First-principles data

Al3PAs2 (P3m1), at 4 GPa
functional: GW (G0W0 from LDA)
computed smallest direct gap: 2.818 eV

MgGeN₂ (R3̄m, no. 166), +1% isotropic strain within the (0001) plane
functional: LDA
computed smallest direct gap: 2.601 eV
measured: MgGeN2 (Pna21): band gap = 4.28 eV (film, optical transmittance)

cubic LaGaO₃
functional: HSE06@PBE
computed smallest direct gap: 5.326 eV
measured: LaGaO3 (Pnma): band gap = 4.4 eV

Ag4ClI3 (P3m1), +1.5% shear strain between [1-100] and [0001]
functional: PBE+D3(BJ)
computed smallest direct gap: 1.097 eV

CaF₂ (Pnnm, no. 58)
functional: HSE06@PBE
computed smallest direct gap: 9.099 eV
measured: CaF2 (Fm-3m): smallest direct gap = 12.1 eV (far-UV reflectance)

Ge₃N₄ (I4̄3d, no. 220), +0.75% isotropic strain within the (111) plane
functional: PBE0@PBE
computed smallest direct gap: 3.933 eV

Ga₄AlAs₅ (Cm, no. 8), at the lattice parameters of Ga₄AlP₅
functional: HSE06@PBE
computed smallest direct gap: 2.263 eV
measured: Al0.2Ga0.8As (alloy, F-43m): band gap = 1.7 eV (film, host layers of quantum well solar cell)

akimotoite (MgSiO3) (R-3), +3% biaxial strain in the (0001) plane, other dimensions held
functional: PBEsol
computed smallest direct gap: 5.174 eV
measured: unstrained MgSiO3 (enstatite, Pbca): band gap = 8.8 eV (300 K, normal-incidence specular reflectance)

Bi2As2SeTe5, sheet
functional: HSE06
computed smallest direct gap: 1.398 eV

PbTiO₃ (Pm3̄m, no. 221), at the lattice parameters of PbHfO₃
functional: GW (G0W0 from PBE)
computed smallest direct gap: 2.879 eV

Rb₂FBr (P4/mbm, no. 127), uniaxial strain ε = +0.5% along [100]
functional: PBE
computed smallest direct gap: 3.567 eV

HfZr3O8 (Amm2), -1% biaxial strain in the (001) plane
functional: HSE06@PBE
computed smallest direct gap: 6.332 eV

anti-La2O3-type Mg₃Sb₂, uniaxial strain ε = +1.6% along [0001]
functional: GW (G0W0 from PBE)
computed smallest direct gap: 1.752 eV

Sn3Si5 (Pm)
functional: B3LYP
computed smallest direct gap: 1.493 eV

Bi3SbSe6, sheet, +2% uniaxial strain in its plane, at right angles to a shortest lattice vector, other dimensions held
functional: PBE
computed smallest direct gap: 1.037 eV

3C-SiC, +2% isotropic strain within the (001) plane
functional: RPBE
computed smallest direct gap: 4.493 eV
measured: unstrained SiC (3C, F-43m): smallest direct gap = 6.0 eV (298 K)

Mg3ZnO4 (Pmmm), +3.38% shear strain between [001] and [100]
functional: HSE06@PBE
computed smallest direct gap: 5.086 eV

SrCl2 (Pnnm)
functional: PBEsol
computed smallest direct gap: 5.263 eV
measured: SrCl2 (Fm-3m): band gap = 7.5 eV

SrCu₂SnSe₄ (Ama2, no. 40)
functional: PBEsol
computed smallest direct gap: 0.302 eV

GaAlN2 (P3m1), +4.5% shear strain between [0001] and [1-100]
functional: HSE06@PBE
computed smallest direct gap: 3.792 eV

rock-salt MgS (Fm-3m)
functional: HSEsol
computed smallest direct gap: 4.855 eV

alpha-As2Te3 (C2/m)
functional: HSE06
computed smallest direct gap: 0.824 eV
measured: band gap = 1.0 eV (monoclinic, 0 K)

GeSi2N4 (Pm), -1% biaxial strain in the (100) plane
functional: vdW-DF2
computed smallest direct gap: 3.944 eV

InGa₂AlO₆ (Cm, no. 8)
functional: r2SCAN
computed smallest direct gap: 3.119 eV

MoS2 (R3m), on the lattice of MoSe2
functional: rev-vdW-DF2
computed smallest direct gap: 1.328 eV

corundum-type Mg₄Ta₂O₉, -2.4% isotropic strain within the (112̄0) plane
functional: r2SCAN
computed smallest direct gap: 4.604 eV

LaLuO3 (P3m1), +1% biaxial strain in the (0001) plane
functional: HSE03
computed smallest direct gap: 5.035 eV
measured: LaLuO3 (Pnma): optical gap = 5.6 eV (at an unstated temperature, on a single crystal)

SnHgZnTe₃ (Cm, no. 8)
functional: r2SCAN
computed smallest direct gap: 1.269 eV

In₉Al₂GaTe₃Se₉ (P31m, no. 157), -1% isotropic strain within the (0001) plane
functional: PBE+D3(BJ)
computed smallest direct gap: 0.695 eV

MoSSe, sheet
functional: HSE06
computed smallest direct gap: 2.034 eV

GeSi3 (R3m), -1% biaxial strain in the (0001) plane
functional: PBE
computed smallest direct gap: 1.180 eV

HfZrO₄ (I4₁/a, no. 88)
functional: PBE0@PBE
computed smallest direct gap: 7.055 eV